DFT results

At the PBE+D3(BJ) level, Al2O3 in R-3 (+2% uniaxial strain along [0001]) shows a theoretical lowest direct band-gap energy E_dir of 5.747 eV. Experimentally, unstrained Al2O3 (hR10, R-3c) has a band gap of 8.7 eV (ceramic, >99% purity). At the PBE level, PtIr in P-3m1 (remark: doubtful: it includes the strain energy of another functional's geometry) shows a formation energy per atom of 0.11 eV atom⁻¹. According to HSE06@PBE, hexagonal Lu2O3 has a theoretical lowest direct band-gap energy E_dir of 5.766 eV. When Lu2O3 (Ia-3) is measured, the band gap is 5.5 eV (optical edge). According to MEAM (force field), Fe3Co2Ni in P4/mmm has a V/N of 11.6 A^3/atom. According to PBEsol, B2 CoAl has a V/N of 11.3 A^3/atom. According to SevenNet-0 (machine-learned potential), Pt2Al3 in P-3m1 has a formation energy per atom of -0.99 eV atom⁻¹. As measured, it has a formation enthalpy of -475 kJ/mol (quoted from the de Boer and Pretorius compilations). According to r2SCAN, fluorite-type LuH2 in Fm-3m has a lattice parameter along the a axis of 4.993 Å, a ρ_calc of 9.445 g/cm3, a mean nearest-neighbor separation of 2.162 Å, a smallest first-neighbour distance of lutetium of 2.162 Å and a longest Lu–X distance (X = first-shell neighbor) of 2.162 Å. In experiments on it, a = 5.033 Å (cubic fluorite-type, powder) and the density is 9.22 g/cm³ (fluorite). At the PBEsol0 level, Ge2Sb2Te5 in P1 (P1 order with 50% unlike pairs) (remark: doubtful: it includes the strain energy of another functional's geometry) shows an energy per atom referenced to the Cm atomic arrangement of -8.460 meV per atom. According to PBEsol, CsCl-type MnPd (+1% uniaxial strain along [001]) (remark: doubtful) has an electronic density of states near the Fermi level (within about 0.4 eV) of 0.586 states/eV per atom. At the PBE level, a nanosheet of GeS (+0.75% uniaxial strain along a shortest lattice vector) shows a conduction band minimum below the vacuum level of 3.32 eV. At the PET-OMat-S (machine-learned potential) level, RhNi2Fe3 in P3m1 shows a formation energy per atom of 0.01 eV atom⁻¹. At the PBEsol+D3 level, MgCdZn2O4 in Ima2 shows a V/N of 13.3 A^3/atom.